Within PET-OMat-S (machine-learned potential), Eu2Pt6Si (C2/m) is found to have a volume of 18.6 Å³/atom.

Mg2LaZnSb3 (P6_3/mmc) was studied in GGA-PBEsol, where its volume equals 29.5 Å³/atom.

Within GFN1-xTB (tight binding), Ge3Si6C5 (R3m) (at 3 GPa) (remark: doubtful: it relaxed to a cell whose proportions differ from the given one's by over 8%) is found to have a volume of 13.8 Å³/atom.

LuNiO3 (Pnma) (+2.25% shear strain between [010] and [100]) was studied in PBEsol+DMFT, where its largest lasting moment of a d shell in the paramagnet equals 0.689 μB, its largest instantaneous moment of a d shell equals 1.392 μB and its mass enhancement of the quasiparticles equals 2.938.

Experimentally, unstrained AgAlO2 (3-layer polytype, R-3m) has a = 2.887, c = 18.316 Å (powder XRD). delafossite silver aluminate (R-3m) (-1.6% uniaxial strain along [1-100]) was studied in HSE, where its lattice constant a equals 2.858 Å, its lattice constant c equals 18.36 Å, its density equals 6.337 g/cm³, its mean distance to the nearest neighbour equals 1.950 Å, its shortest distance from Al to its first shell of neighbours equals 1.899 Å and its longest distance from Al to its first shell of neighbours equals 1.923 Å.

Experimentally, C4H4N8 (P21/c) has a volume of 10.18 Å³/atom (100 K, diffraction). C4H4N8 (P21/c) was studied in rVV10, where its volume equals 10.1 Å³/atom.

Experiment gives CdS (P63mc) a band gap of 2.4 eV (295 K). Within r²SCAN, wurtzite cadmium sulfide (P6_3mc) is found to have a calculated band gap of 1.62 eV.

YGaI2Cl2 (P-1) was studied in vdW-DF (remark: doubtful), where its electron effective mass equals 1.35 m_e.

Experiment gives C5H14ClN3 (P21/c) a volume of 8.91 Å³/atom (120 K, diffraction). C5H14ClN3 (P2_1/c) was studied in PET-OMAD-S+D3(BJ) (machine-learned potential), where its volume equals 8.3 Å³/atom.

Within DFT-LDA, PtAl4Ge (P4/mmm) is found to have a calculated band gap of 0.00 eV.

Fe7Co2 (P-3m1) (+1.5% biaxial strain in the (0001) plane, other dimensions held) was studied in r²SCAN, where its density of states within about 0.2 eV of the Fermi level equals 0.375 states/eV per atom, its spin polarisation near the Fermi level equals -34.12 % and its largest spin moment on one atom equals 2.854 μB.

Sr2RhCoN (P4/mmm) was studied in HSE (remark: doubtful: it includes the strain energy of another functional's geometry), where its formation energy equals -0.34 eV/atom.

CTe2 (P63/mmc) was studied in DFT-LDA, where its density of states within about 0.2 eV of the Fermi level equals 0.533 states/eV per atom.

TaV3Pt4 (Pmm2) was studied in PET-OMat-S (machine-learned potential), where its volume equals 15.2 Å³/atom.

V3Co2Ga3 (P-62m) was studied in r²SCAN, where its formation energy equals -0.18 eV/atom.

Mn6Te5S (R3) (+1.6% uniaxial strain along [11-20]) was studied in GGA-PBEsol, where its largest spin moment on one atom equals 3.762 μB, its energy relative to the unstrained cell equals 0.954 meV/atom and its uniaxial stress, positive in tension equals 0.973 GPa.

Within r²SCAN, Cs2TlCrF6 (Fm-3m) is found to have a shear modulus (Hill average) of 16.31 GPa, a Young's modulus (Hill average) of 43.29 GPa, an elastic constant C11 of 77.67 GPa, an elastic constant C12 of 23.70 GPa, an elastic constant C44 of 11.50 GPa and a largest spin moment on one atom of 2.557 μB.

Within GGA-PBEsol, Zn3Mn3Se2Te4 (P3m1) is found to have a volume of 27.0 Å³/atom.

In6AlSb7 (R3m) (+1.5% uniaxial strain along [1-100]) was studied in HSE, where its calculated band gap equals 0.41 eV.

Within GGA-PBEsol, YFeO3 (yttrium orthoferrite) (Imma) is found to have a magnetic moment of 0.56 μB/atom.

Within r²SCAN+D4, C16H8F6O6S2 (P-1) is found to have a calculated band gap of 2.02 eV.

Within HSE, Pb2CdSSe2 (I4mm) (-0.8% biaxial strain in the (001) plane) is found to have a calculated band gap of 0.35 eV.

Within rev-vdW-DF2, In5GaSe6 (Cm) (+2% biaxial strain in the (001) plane, other dimensions held) is found to have an energy relative to the unstrained cell of 5.679 meV/atom and a mean in-plane stress, positive in tension of 1.550 GPa.

MgNbFe2 (Fm-3m) was studied in r²SCAN, where its lattice constant a equals 6.242 Å, its density equals 6.253 g/cm³ and its mean distance to the nearest neighbour equals 2.703 Å.